Simulation summary

| compound | space group | case | method | remark | result | observed |
|---|---|---|---|---|---|---|
| Mn | I4/mmm | - | DFT (LDA) | doubtful | density of states within about 0.4 eV of the Fermi level 1.407 states/eV per atom; largest spin moment on one atom 0.000 μB | Mn (I-43m): ordered moment = 1.7 μB (for Mn) |
| BaCaRu2O6 | Imm2 | - | MACE-MPA-0 (machine-learned potential) | - | volume 12.7 Å³ per atom | - |
| SnSiC2 | P63mc | - | PET-OMat-S (machine-learned potential) | without LO-TO splitting | highest zone-center phonon frequency 860 cm⁻¹ | - |
| CoNi$_{2}$Ru | P3m1, trigonal | - | DFT-PBEsol | - | density 10.19 g/cm³; mean distance to the nearest neighbour 2.456 Å; lattice constant a 2.557 Å; lattice constant c 7.982 Å; mean distance from the Ru site to its 12 nearest neighbours 2.536 Å | - |
| InHF$_{2}$ | P4/mmm, tetragonal | under biaxial strain of +3% in the (001) plane | DFT-PBEsol | - | calculated smallest direct gap 1.745 eV | - |
| ordered In$_{0.25}$Sc$_{0.75}$N | P4/mmm, tetragonal | - | DFT-HSE06 | - | calculated band gap 1.38 eV | - |
| Hf$_{2}$ZrWC$_{4}$ | C2/m, monoclinic | under biaxial strain of -1.5% in the (100) plane | DFT-r2SCAN | - | volume 11.7 Å³ per atom | - |
| SbTiNbO$_{6}$ | P$\bar{1}$, triclinic | under biaxial strain of +1% in the (001) plane | DFT-r2SCAN | - | longest distance from Ti to its first shell of neighbours 2.221 Å; strain normal to the (001) plane -0.691 % | - |
| ordered Cd$_{0.75}$Zn$_{0.25}$ | Pm$\bar{3}$m, cubic | - | SevenNet-l3i5 (machine-learned potential) | without LO-TO splitting | highest zone-center phonon frequency 113 cm⁻¹ | - |
| BaSc$_{2}$HfO$_{6}$ | P4/mmm, tetragonal | - | DFT-PBEsol | - | volume 12.7 Å³ per atom | - |
| Cd$_{2}$MgZnS$_{4}$ | P222$_{1}$, orthorhombic | - | MACE-MPA-0 (machine-learned potential) | - | formation energy -0.88 eV per atom | - |
| InGa$_{5}$PAs$_{5}$ | P3m1, trigonal | - | DFT-PBEsol | - | volume 23.2 Å³ per atom | - |
| LaBiAl$_{2}$O$_{6}$ | R32, rhombohedral | - | DFT-PBE | - | mean electron effective mass 0.33 electron masses | - |
| InAl3O6 | R32 | R3 order with 38% unlike pairs | DFT-PBE | - | mean electron effective mass 0.35 electron masses | - |
| BiSb3Se2Te4 | - | sheet | HSE06@PBE | - | ionization potential 5.16 eV | - |
| PtNiCu$_{2}$Al$_{4}$ | Pmmm, orthorhombic | under biaxial strain of -2% in the (001) plane | DFT-PBE | - | volume 13.4 Å³ per atom | - |
| HfTiN$_{2}$F$_{2}$ | P$\bar{4}$m2, tetragonal | - | DFT-PBEsol | - | density 7.705 g/cm³; mean distance to the nearest neighbour 2.101 Å; lattice constant a 3.544 Å; lattice constant c 5.018 Å; mean distance from the Ti site to its 8 nearest neighbours 2.160 Å | - |
| TaSbO$_{5}$ | I4mm, tetragonal | - | DFT (LDA) | - | mean electron effective mass 0.91 electron masses | - |
| Ca$_{3}$ZnO$_{4}$ | Pm$\bar{3}$m, cubic | - | DFT-PBE | - | formation energy -2.49 eV per atom | - |
| Y$_{4}$Sb$_{2}$Te$_{3}$ | P$\bar{4}$3m, cubic | at 2 gigapascals | DFT-PBE | - | volume 38.0 Å³ per atom | - |
| HfSnS$_{2}$Se$_{2}$ | P3m1, trigonal | under biaxial strain of -1.5% in the (0001) plane | DFT-PBEsol | - | calculated band gap 0.29 eV | - |
| PtSe$_{2}$ | - | 2D form, in-plane ε$_{xx}$ = ε$_{yy}$ = +2.4% | revPBE | - | ionization potential 5.73 eV | - |
| wurtzite MgSe | - | - | DFT-r2SCAN | - | energy relative to the rocksalt structure -14.44 meV/atom | - |
| ordered In$_{0.6}$Ga$_{0.4}$N | C2/m, monoclinic | - | DFT-PBEsol | - | calculated band gap 0.29 eV | - |
| AlInGa₄P₄As₂ | Cm | (100) biaxial strain, ε = +2% | GFN1-xTB (tight binding) | - | energy relative to the unstrained cell 7.756 meV/atom; mean in-plane stress, positive in tension 2.633 GPa | - |
| SnZnSSe | P$\bar{6}$m2, hexagonal | at 2 gigapascals | rev-vdW-DF2 | - | calculated band gap 0.66 eV | - |
| WMoTe4 | Pm | - | DFT (LDA) | - | density of states within about 0.4 eV of the Fermi level 0.336 states/eV per atom | - |
| CsCl-type IrGa | Pm$\bar{3}$m, cubic | - | RPBE | - | formation energy -0.36 eV per atom | formation enthalpy = -86.6 kJ/mol (298 K, direct synthesis calorimetry) |
| Sr3Hf2SnO9 | P4/mmm | - | DFT-PBE | - | mean electron effective mass 0.42 electron masses | - |
| Ba2ZrPbO6 | Fm-3m | -2% biaxial strain in the (111) plane | DFT-PBEsol | - | calculated smallest direct gap 2.606 eV | - |
| wurtzite GaP | P6$_{3}$mc, hexagonal | +2.4% [11$\bar{2}$0] uniaxial strain, lateral dimensions fixed | PW91 | - | hole mass (harmonic mean over directions) 0.249 m_e | unstrained GaP (cubic, F-43m): hole mass = 0.6 m_e |
| GaAlN2O8 | C2 | +0.8% biaxial strain in the (001) plane | HSE06@PBE | - | calculated smallest direct gap 6.235 eV | - |